According to PBEsol, Ag$_{2}$NiO$_{2}$ in P$\bar{3}$m1, #164 has a volume of 12.2 Å^3/atom. In experiments on Ag2NiO2 (R-3m), the volume is 11.82 Å³/atom (diffraction).
According to HSE06, BaMgO2 in P3121 has a volume of 16.9 Å^3/atom.
At the r2SCAN+rVV10 level, ReS2Br8 in #12 shows a volume of 28.4 Å^3/atom.
According to TASK, tetragonal LiYO$_{2}$ has a TASK-calculated energy separation between the lowest direct gap and the fundamental gap of 0.04 eV.
According to r2SCAN, SrCaCr$_{2}$P$_{2}$ in P4mm, #99 has a volume of 20.6 Å^3/atom.
At the r2SCAN+U level, Ra$_{11}$VO$_{13}$ in P4/mmm, #123 shows a net magnetic moment μ of 0.00 Bohr magnetons per atom.
According to HSE06, Ba$_{4}$BeHgAs$_{4}$ in C2/m, #12 has a theoretical E$_{g}$ (direct) of 0.89 eV.
According to r2SCAN, Co2NiBe5 in P4/mmm has a heat of formation of -0.24 eV/atom.
At the PBE level, Co$_{2}$Pd$_{2}$Au in C2/m, #12 shows a volume of 14.3 Å^3/atom.
At the PBE level, Cs$_{3}$NbTe$_{4}$ in Cmc2$_{1}$, #36 shows a heat of formation of -0.85 eV/atom.
At the HSE06 level, CaPbLu2O5 in #63 shows a theoretical E$_{g}$ (direct) of 3.95 eV.
According to HSE06, K$_{2}$CoO$_{3}$ in Cmcm, #63 has a theoretical band gap of 3.12 eV.
According to r2SCAN+rVV10, LiBaBr$_{3}$ in I4/mcm, #140 has a heat of formation of -2.18 eV/atom.
According to r2SCAN, Na$_{5}$VO$_{4}$(SO$_{4}$) in Pc, #7 has a volume of 14.7 Å^3/atom.
According to r2SCAN+U, Li2MnSiO4 in Pmn21 has a maximum local magnetic moment of 4.08 μB, a magnetization of 0.00 T and a FM stabilisation energy against the most favourable competing order of -5 meV per magnetic atom.
At the r2SCAN level, Na$_{2}$HgSnS$_{4}$ in Pc, #7 shows a heat of formation of -0.80 eV/atom.
At the r2SCANh level, La$_{2}$LuO$_{4}$Cl in P4/mmm, #123 shows a net magnetic moment μ of 0.00 Bohr magnetons per atom.
According to r2SCAN, CsBi$_{2}$F$_{7}$ in P$\bar{3}$m1, #164 has a heat of formation of -2.63 eV/atom.
At the r2SCAN level, Rh$_{3}$Be$_{4}$ in R$\bar{3}$, #148 shows a calculated density of 8.00 g/cc, a crystal binding energy relative to isolated atoms of 5.15 eV/atom and a N(E$_{F}$) of 0.306 per eV per atom.
According to r2SCAN, RbTaF6 in P42/mcm has a heat of formation of -3.51 eV/atom.
According to r2SCAN, K2NaAuH5 in I4/mcm has a calculated density of 3.28 g/cc, a crystal binding energy relative to isolated atoms of 2.14 eV/atom and a N(E$_{F}$) of 0.163 per eV per atom.
At the r2SCAN level, CaAlSi in P21/c shows a volume of 22.1 Å^3/atom.
According to G₀W₀@r2SCAN, Nb2Br7F3 in C2 (start: r²SCAN) has a lowest direct r2SCAN+G0W0 bandgap of 3.68 eV and an offset of the smallest direct gap above the band gap in G0W0 starting from r2SCAN of 0.02 eV.
According to PBE, Rb$_{2}$CuF$_{4}$ in Cmce, #64 has a net magnetic moment μ of 0.14 Bohr magnetons per atom.